Simulation summary

Rb2KCu3P2 [No. 166] | hybrid DFT (HSE06) | calculated bandgap: 2.1 eV
Ge5Si5C2 [No. 8], +0.8% uniaxial strain parallel to [010] | BLYP | calculated bandgap: 0.0 eV
fcc molybdenum | rSCAN | calculated bandgap: 0.0 eV; vs experiment: Mo (Im-3m): band gap 0 eV (a metal, no gap)
Ga2Al3BN6 [No. 146] | HSE12s | calculated bandgap: 4.9 eV
Sr2PtCu [P63/mmc], +1.5% biaxial strain in the (0001) plane | hybrid DFT (HSE06) | calculated bandgap: 0.0 eV
hexagonal LiO [P63/mmc], +1.5% uniaxial strain along [1-100] | AM05 | calculated bandgap: 2.3 eV; vs experiment: unstrained LiO (P63/mmc): optical gap 3.0 eV (powder, 295 K, UV/Vis diffuse reflectance)
carbon dioxide phase III, at 4 GPa | r2SCAN+D3(BJ) (remark: doubtful: two programs disagree under rVV10) | calculated bandgap: 7.2 eV
niobium, (110) biaxial strain, ε = +1.6% | hybrid DFT (HSE06) | calculated bandgap: 0.0 eV; vs experiment: unstrained Nb (Im-3m): band gap 0 eV (a metal, no gap)